| Crystal | Space group | Case | Functional | Remark | Result | lab value |
|---|---|---|---|---|---|---|
| IrRu₂ | P6̄m2 | - | PBEsol+SOC | - | DOS within ~0.2 eV of EF 0.828 states/eV per atom | - |
| BaMgSr₂ | P4mm | - | GGA-PBEsol | - | bulk resistivity at room temperature 58.4 uOhm cm | - |
| F₆Na₂Sn | P3̄1m | - | PET-MAD-S 1.6 (machine-learned potential) | - | Voigt–Reuss–Hill shear modulus 25.03 GPa; modulus of elasticity (Hill average) 64.24 GPa; second-order elastic constant C11 71.10 GPa; second-order elastic constant C12 30.13 GPa; second-order elastic constant C13 41.90 GPa; second-order elastic constant C33 78.77 GPa | - |
| Cd2PbS2Se | P1 | - | HSE06 | - | ρ 6.418 g/cc; average nearest-neighbor distance 2.620 Å; unit-cell edge length a 4.081 Å; b-axis lattice constant 7.291 Å; c 10.68 Å; average Pb-site bond length (2 nearest neighbors) 2.895 Å | - |
| O₈Se₃Te | C2 | - | GGA-PBEsol | - | compression modulus 30 GPa | - |
| ordered Cs₀.₅Rb₀.₅Cl | P4/mmm | - | PET-MAD-S 1.6+D3(BJ) (machine-learned potential) | - | Voigt–Reuss–Hill shear modulus 11.14 GPa; modulus of elasticity (Hill average) 28.06 GPa; second-order elastic constant C11 41.54 GPa; second-order elastic constant C12 8.63 GPa; second-order elastic constant C13 8.15 GPa; second-order elastic constant C33 41.92 GPa | - |
| As₂BaTi | P6₃/mmc | +2.4% (0001) biaxial strain | r²SCAN | - | DOS within ~0.2 eV of EF 0.260 states/eV per atom; mean biaxial stress (tension positive) 2.368 GPa | - |
| ringwoodite (Mg₂O₄Si) | - | uniaxial strain ∥ [111]: -1.5% | rigid-ion Morse (force field) | - | cell volume per atom 9.6 Å³/atom | unstrained Mg2O4Si (Fd-3m): volume = 9.36 Å³/atom (diffraction) |
| pyrite-type N₂Si | - | uniaxial strain ∥ [110]: +0.5% | HSE06 | - | calculated minimum direct band gap 7.319 eV | - |
| V₂W₃Zr₂ | R3̄m | - | r2SCAN+D3(BJ) | - | DOS within ~0.2 eV of EF 1.075 states/eV per atom | - |
| CsRbSe₄Y₂ | P6̄m2 | - | PET-OMAD-S (machine-learned potential) | - | compression modulus 37 GPa | - |
| S₅Se₂Sn₃TaTe | Pm | - | r²SCAN | doubtful: it includes the strain energy of another functional's geometry | E_f -0.54 eV per atom | - |
| BeTe₅Zn₄ | R3m | - | GGA-PBEsol | without LO-TO splitting | highest-frequency Γ mode without LO–TO splitting 468 cm⁻¹ | - |
| AgAuCa₂Te₆Y₂ | Amm2 | - | r²SCAN | - | cell volume per atom 29.7 Å³/atom | - |
| PbSi₅Sn₂ | P4̄2m | - | r²SCAN | - | cell volume per atom 25.8 Å³/atom | - |
| ordered NaCl₀.₅I₀.₅ | I4̄2d | - | r2SCAN+D3(BJ) | - | mean clamped-ion dielectric constant 2.352; static refractive index n(0) averaged over directions 1.534; linear birefringence (e-ray index minus o-ray index) 0.002 | - |
| Al₂AsB₂P₃ | P3m1 | - | PET-OMat-S (machine-learned potential) | - | E_f -0.19 eV per atom | - |
| CdCl₆KRbSn | R3 | - | r²SCAN | - | cell volume per atom 30.0 Å³/atom | - |
| Be₅MgS₂Te₄ | P3m1 | - | MACE-MPA-0 (machine-learned potential) | - | cell volume per atom 21.7 Å³/atom | - |
| MnTe | Cmc21 | - | DD-RSH-CAM | - | calculated band gap 3.12 eV | MnTe (P63/mmc): band gap = 1.27 eV |
| orthorhombic S₂Si | - | uniaxial strain ∥ [100]: +3%, transverse dimensions constant | r2SCAN+D3(BJ) | without LO-TO splitting | highest-frequency Γ mode without LO–TO splitting 626 cm⁻¹ | unstrained S2Si (bulk chain structure of edge-sharing tetrahedra, Ibam): highest zone-centre phonon = 630 cm⁻¹ (Raman) |
| AlAs₃In₄Sb₂ | R3m | -1.5% (0001) biaxial strain | TM | - | DOS within ~0.2 eV of EF 0.034 states/eV per atom | - |
| AlAsIn₂P₂ | Cm | - | HSE06 | without LO-TO splitting | highest-frequency Γ mode without LO–TO splitting 409 cm⁻¹ | - |
| CuPt-ordered In₀.₅Al₀.₅P | - | pressure: 1.5 GPa | BEEF-vdW | - | cell volume per atom 23.1 Å³/atom | - |
| Nb₁₁Ru | Immm | - | SevenNet-0 (machine-learned potential) | without LO-TO splitting | highest-frequency Γ mode without LO–TO splitting 162 cm⁻¹ | - |
| AsCaN | P2₁/m | - | HSE06 | - | E_f -0.65 eV per atom | - |
| NiAgCu2 | P2/m | - | GGA-PBEsol | - | cell volume per atom 12.5 Å³/atom | - |
| InN₄Sc₂Y | Cmmm | - | revTPSS | - | cell volume per atom 12.7 Å³/atom | - |
| Ag₄AuSn | C2 | uniaxial strain ∥ [001]: -1.2% | BEEF-vdW | - | calculated band gap 0.00 eV | - |
| CaClNaS | R3m | - | LDA (VWN) | - | calculated band gap 2.95 eV | - |
| C₃Nb₃Zr | R3m | pressure: 3 GPa | GGA-PBEsol | - | frequency of the lowest Γ-point optical mode (negative values denote imaginary frequencies) 75.32 cm⁻¹ | - |
| AgCu₅Pt₄ | Pmmm | - | optB88-vdW | - | DOS within ~0.4 eV of EF 0.815 states/eV per atom | - |